DFT results

Within PET-MAD-S 1.6 (machine-learned potential), the cadmium antimonide CdSb2 (P-3m1) is found to have a min. optical phonon freq. at Γ (imag. as negative) of 79.05 1/cm. NaGaCr2O8 (C2/m) was studied in r2SCAN, where its atomic volume equals 13.1 Å3/atom. PtS6Se2Zr3 (R-3m) was studied in HSE06, where its atomic volume equals 23.3 Å3/atom. Within rMS-RPBEl, CuAgGa2S3Te (Cm) (remark: doubtful) is found to have a directionally averaged hole effective mass (harmonic mean) of 0.282 m₀. NiCo6Pt (P-6m2) was studied in LDA, where its min. optical phonon freq. at Γ (imag. as negative) equals 110.7 1/cm. KAlO2 (Pbca) (+0.8% biaxial strain in the (001) plane) was studied in r2SCAN+rVV10, where its effective mass of electrons equals 0.43 m₀. the barium uranium lithium sulfide Ba2ULi2S5 (C2/m) was studied in PET-OMat-S+D3(BJ) (machine-learned potential), where its atomic volume equals 23.5 Å3/atom. ClGaS (Amm2) was studied in SCAN+rVV10, where its atomic volume equals 25.3 Å3/atom. Br4C4S3 (P-1) was studied in HLE17 (remark: doubtful), where its directionally averaged hole effective mass (harmonic mean) equals 3.999 m₀. the beryllium iron silicide BeFe2Si (P4/mmm) was studied in PET-OMat-S (machine-learned potential), where its atomic volume equals 9.8 Å3/atom. intermetallic VCo2Al (P4/mmm) was studied in r2SCAN, where its atomic volume equals 11.7 Å3/atom. Within r2SCAN, LaYbH2O4 (Pm) is found to have an atomic volume of 11.7 Å3/atom. Within r2SCAN+D3(BJ), CNb2Se2 (R-3m) (+1% biaxial strain in the (0001) plane) (remark: doubtful: the average over energy may be far from the value at the Fermi level itself, and can even change the other way) is found to have a density of states within about 0.2 eV of the Fermi energy of 0.230 states/eV per atom. Pb2Se3TeZn2 (C2) was studied in r2SCAN, where its formation energy per atom equals -0.55 eV per atom. TaRe2Ga (P4/mmm) was studied in PBEsol, where its atomic volume equals 15.1 Å3/atom. intermetallic Ta3AgAu (Cm) was studied in PBEsol, where its atomic volume equals 17.2 Å3/atom. Within r2SCAN, ilmenite cadmium metastannate (R-3) (+1% uniaxial strain along [11-20]) is found to have an atomic volume of 13.0 Å3/atom. hexagonal lanthana (+3% shear strain between [1-100] and [0001]) was studied in PBEsol (remark: doubtful), where its effective mass of electrons equals 1.35 m₀. Within HSE06, Mg2HfO4 (C2/m) is found to have a photon energy at which the absorption coefficient reaches 10 μm⁻¹ of 6.753 eV, a spectral reflectance at 589 nm of 7.450 %, an index of refraction at 589 nm of 1.751, an absorption index k at 589 nm of 0.000, an index of refraction at 193 nm of 2.157 and an absorption index k at 193 nm of 0.084. CoFCl (P21/m) (spins up-up-down-down) was studied in rev-vdW-DF2, where its magnetic moment equals 0.00 μ_B/atom. Within PBEsol, AsFe2O (Imma) is found to have a magnetic moment of 0.00 μ_B/atom. Within PBEsol, ordered Cs0.5Na0.5Br (P4/nmm) (+1.5% biaxial strain in the (001) plane) is found to have an atomic volume of 38.5 Å3/atom. Ba5Bi2OSe (P4/mmm) was studied in LDA, where its calculated minimum direct energy gap equals 0.435 eV. intermetallic TiZnPb2 (P4/mmm) was studied in WC, where its atomic volume equals 21.6 Å3/atom. Within HSE06, S2Se2Sn5Te (R3m) is found to have a calculated minimum direct energy gap of 0.363 eV. indium (Pa-3) was studied in PBEsol, where its spectral reflectance at 589 nm equals 91.50 %, its index of refraction at 589 nm equals 0.864, its absorption index k at 589 nm equals 6.095, its index of refraction at 193 nm equals 0.144 and its absorption index k at 193 nm equals 1.763. As measured, In (I4/mmm) has a refractive index of 1.83 (at 1050 nm, 298 K). Within WC, the titanium niobium aluminum carbide TiNbAlC (P-3m1) (P-3m1 order with 17% unlike pairs) is found to have a density of states within about 0.4 eV of the Fermi energy of 0.366 states/eV per atom. the zirconium zinc antimonide ZrZn2Sb (I-4m2) was studied in PBEsol, where its elastic Debye temperature θ_D equals 364.9 K. Within v2-sregTM, the palladium telluride PdTe5 (C2/m) (+2% biaxial strain in the (001) plane, other dimensions held) is found to have a density of states within about 0.2 eV of the Fermi energy of 0.133 states/eV per atom. IrRh6In (P4/mmm) was studied in r2SCAN, where its formation energy per atom equals -0.12 eV per atom. Within HSE06, Mn3AlTe6 (Pm) (at 1.5 GPa) is found to have a magnetic moment of 1.21 μ_B/atom. Within HSE06+D3, C7H3ClN2O2 (P-1) is found to have an a-axis lattice constant of 7.204 angstrom, a lattice parameter b of 7.705 angstrom, a unit cell dimension c of 7.721 angstrom, a mass density of 1.595 g cm⁻³, an average nearest-neighbour interatomic distance of 1.222 angstrom and a shortest O–X distance (X in the first shell) of 1.221 angstrom. Measurements on it find a = 7.226, b = 7.761, c = 7.797 Å (single crystal, 294 K, single-crystal X-ray diffraction, on the paper's own axes).